[PBE] orthorhombic VTiSi2 [Cmmm]: atomic volume = 13.8 A^3/atom
[PBE] hexagonal Sn2Mo [P6222], +0.8% (0001) biaxial strain: atomic volume = 20.1 A^3/atom
[PET-OMat-S (machine-learned potential)] Ca3Pb [Pm-3m], -1% biaxial strain in the (110) plane: atomic volume = 32.5 A^3/atom
[AM05+U] Cd5Se2Te3 [I-4m2]: atomic volume = 32.1 A^3/atom
[PBE+D3(BJ)-ATM] tetragonal Hf2SrBaO6 [P4/mmm], under uniaxial strain of +2% in the [010] direction: atomic volume = 14.5 A^3/atom
[PBEsol] rock-salt indium monoarsenide [Fm-3m]: atomic volume = 22.6 A^3/atom; vs expt.: InAs (F-43m): volume 27.79 Å³/atom (diffraction)
[PBEsol] orthorhombic In4PAsSb2 [Pmm2]: atomic volume = 30.5 A^3/atom
[rVV10] hexagonal titanium(IV) selenide [P63/mmc]: atomic volume = 22.9 A^3/atom; vs expt.: TiSe2 (P-3m1): volume 21.60 Å³/atom (diffraction)
[r2SCAN] orthorhombic Ru4NbTa3 [Pmmm], at 1.5 GPa: atomic volume = 15.8 A^3/atom
[PBEsol] rock-salt hafnium(IV) carbide [Fm-3m]: atomic volume = 12.2 A^3/atom
[EAM (force field)] TiW2 [Cmmm], -1.5% biaxial strain in the (001) plane: atomic volume = 16.1 A^3/atom
[r2SCAN+D3(BJ)] CaSn2ZnO4 [P4mm], at 2 GPa: atomic volume = 14.3 A^3/atom
[PBEsol] monoclinic Al7InN8 [Cm]: atomic volume = 11.0 A^3/atom
[PBE] rhombohedral AlBiSc2O6 [R3]: atomic volume = 12.2 A^3/atom
[r2SCAN+rVV10] rhombohedral Sn3Ge3N8 [R3]: atomic volume = 13.0 A^3/atom
[BLYP] cubic osmium ditelluride [Pa-3]: atomic volume = 24.7 A^3/atom; vs expt.: volume 21.81 Å³/atom (diffraction)